r²SCAN+rVV10 gives RuSiO4 (I41md) (remark: doubtful: it includes the strain energy of another functional's geometry) a ΔE_mix vs. P42/mnm SiO2 and P42/mnm RuO2 of 88.20 meV/atom. DFT-LDA gives Ni3Pb2O2 (R-3m) a volume per atom of 14.8 Å³/atom. DFT (PBEsol) predicts that Li2CN2 (I4/mmm) ([100], [001] shear strain component = +3.6%) (remark: without LO-TO splitting) has a highest phonon wavenumber at q = 0 (without LO–TO splitting) of 2062 1/cm. Experimentally, unstrained Li2CN2 (I4/mmm) has a highest zone-centre phonon of 2035 cm⁻¹ (powder, diffuse-reflectance FTIR). DFT (PBEsol) gives Sr3PbTe4 (Pm-3m) a transverse acoustic velocity vT in polycrystalline form of 1.920 km/s and an elastic Debye temperature θD of 193.1 K. MACE-MPA-0 (machine-learned potential) predicts that CdTe (biaxially strained by +2.4% in the (001) plane) has a volume per atom of 37.3 Å³/atom. In the lab, unstrained CdTe (F-43m) shows a volume of 34.01 Å³/atom (diffraction). DFT (PBEsol) gives wurtzite BN an elastic Debye temperature θD of 1906 K. In the lab, it shows a Debye temperature of 1460 K (w-BN (wurtzite)). DFT (PBEsol) gives D022 NbAl3 (-1% [110] uniaxial strain) (remark: without LO-TO splitting) a highest phonon wavenumber at q = 0 (without LO–TO splitting) of 376 1/cm. HSE06@PBE gives quartz (SiO2) (P3121) (biaxially strained by +2% in the (0001) plane) a calculated Eg (direct) of 7.877 eV. Experiment gives unstrained SiO2 (P42/mnm) an optical gap of 8.75 eV (single crystal, 290 K, optical absorption threshold). r2SCAN meta-GGA predicts that Ni3P (P6322) has a heat of formation of -0.15 eV per atom. As measured, Ni3P (I-4) has a formation enthalpy of -220 kJ/mol, or -0.57 eV/atom. DFT (PBEsol) gives L11 PtCu (biaxially strained by +2% in the (0001) plane) a ρ(300 K) of 3.7 uOhm cm. AM05 predicts that Al2BP3 (I-4m2) has a calculated Eg (direct) of 0.927 eV. GLLB-SC gives C (Fd-3m) (biaxially strained by -1% in the (001) plane) an effective mass of electrons of 0.39 mₑ. Experimentally, unstrained C (diamond, Fd-3m) has an electron mass of 0.386 m_e (single crystal, conductivity, time-resolved cyclotron resonance). PW91 predicts that MgZnO2 (P4/mmm) (biaxially strained by -1.2% in the (001) plane) (remark: doubtful) has a harmonic mean of the directional hole effective masses of 0.943 mₑ. r²SCAN+D4 predicts that 2H-SiC (P63mc) (biaxially strained by +2% in the (0001) plane) has a volume per atom of 10.6 Å³/atom. In experiments on unstrained SiC (P63mc), the volume is 10.34 Å³/atom (diffraction). DFT (PBEsol) gives Pt2Si (P-62m) a theoretical density of 16.11 g/cm3, an average nearest-neighbor distance of 2.422 Å, a lattice parameter a of 6.491 Å, a c-axis length of 3.543 Å and a mean first-shell distance at the Pt site of 2.671 Å. Experiment gives Pt2Si (P-62m) a density of 16.271 g/cm³ (β, Fe2P type, X-ray density) and a = 6.436, c = 3.569 Å (β, Fe2P type). r2SCAN meta-GGA gives Cu (+2% [111] uniaxial strain) a volume per atom of 11.5 Å³/atom. As measured, unstrained Cu (Fm-3m) has a volume of 11.81 Å³/atom (diffraction). optB86b-vdW gives CsCl-type RuAl a volume per atom of 13.4 Å³/atom. Experiment gives RuAl (Pm-3m) a volume of 13.39 Å³/atom (diffraction). optB86b-vdW gives NbVN2 (P-6m2) a calculated E_gap of 0.00 eV. PET-OMAD-S (machine-learned potential) gives bromargyrite (AgBr) (at 4 GPa) a bulk modulus of 74 GPa. Measurements on AgBr (Fm-3m) at ambient pressure find a bulk modulus of 37.77 GPa (isothermal). PET-MAD-S 1.6 (machine-learned potential) predicts that MoRu3 (P-6m2) has a volume per atom of 14.0 Å³/atom. GFN1-xTB (tight binding) predicts that hexagonal diamond Si (+3% biaxial strain parallel to (10-10), zero out-of-plane strain) has a strain energy of 21.73 meV/atom and an average in-plane stress (σxx + σyy)/2 (tensile > 0) of 4.687 GPa. PET-OMAD-S (machine-learned potential) gives LiMgPdSn (F-43m) a modulus of rigidity (Hill average) of 34.65 GPa, a Hill-averaged Young's modulus of 90.44 GPa, an elastic stiffness c11 of 95.00 GPa, an elastic stiffness c12 of 68.46 GPa, an elastic stiffness c44 of 64.42 GPa and an isotropic Poisson ratio (VRH) of 0.305. r2SCAN meta-GGA predicts that IrO2 (P42/mnm) has a lattice parameter a of 4.487 Å, a c-axis length of 3.162 Å, a theoretical density of 11.70 g/cm3 and an average nearest-neighbor distance of 1.959 Å. Experimentally, IrO2 (P42/mnm) has a = 4.498, c = 3.154 Å (powder, X-ray diffraction peak positions) and a density of 11.66 g/cm³ (tetragonal). r2SCAN meta-GGA predicts that IrCu (P-6m2) has an elastic stiffness c13 of 153.2 GPa, an elastic stiffness c33 of 383.5 GPa, an elastic stiffness c44 of 58.68 GPa, a Drude plasma energy ħω_p averaged over directions of 6.117 eV, an intraband plasma frequency ωp (E ∥ ab) of 6.866 eV and a c-axis Drude plasma frequency of 4.242 eV. Stillinger-Weber (force field) predicts that zinc-blende ZnS (+0.75% [111] uniaxial strain) has a strain energy of 0.224 meV/atom and an axial stress under uniaxial loading (tensile positive) of 0.357 GPa. Tersoff (force field) gives ZnO (+3.6% biaxial strain parallel to (0001), zero out-of-plane strain) a strain energy of 29.15 meV/atom and an average in-plane stress (σxx + σyy)/2 (tensile > 0) of 10.23 GPa. DFT (PBEsol) gives W2PdB2 (Immm) a density of states N(E) averaged over approximately EF ± 0.2 eV of 0.313 states/eV per atom, a modulus of rigidity (Hill average) of 141.8 GPa, a Hill-averaged Young's modulus of 370.2 GPa, a Drude plasma energy ħω_p averaged over directions of 3.646 eV, a bulk resistivity × MFP, directional mean of 16.71 10⁻¹⁶ Ω m² and an isotropic Poisson ratio (VRH) of 0.305. DFT (PBEsol) predicts that B1 HfC (biaxially strained by +1% in the (001) plane) has a density of states N(E) averaged over approximately EF ± 0.2 eV of 0.145 states/eV per atom, a Drude plasma energy ħω_p averaged over directions of 3.484 eV, an intraband plasma frequency ωp (E ∥ ab) of 3.502 eV, a c-axis Drude plasma frequency of 3.449 eV, a bulk resistivity × MFP, directional mean of 28.12 10⁻¹⁶ Ω m² and a basal-plane resistivity scaling figure of merit (ρ0λ) of 27.87 10⁻¹⁶ Ω m². DFT (PBE) gives KNa3I4 (Pm-3m) an effective mass of electrons of 0.30 mₑ. DFT (PBEsol) gives BaPbW2O8 (I-4) an extraordinary minus ordinary refractive index of -0.032. DFT (PBE) gives Ru2GeHf (P4/mmm) a bulk modulus of 201 GPa. DFT (PBEsol) predicts that TaNbRu2 (P4/mmm) has a bulk modulus of 255 GPa.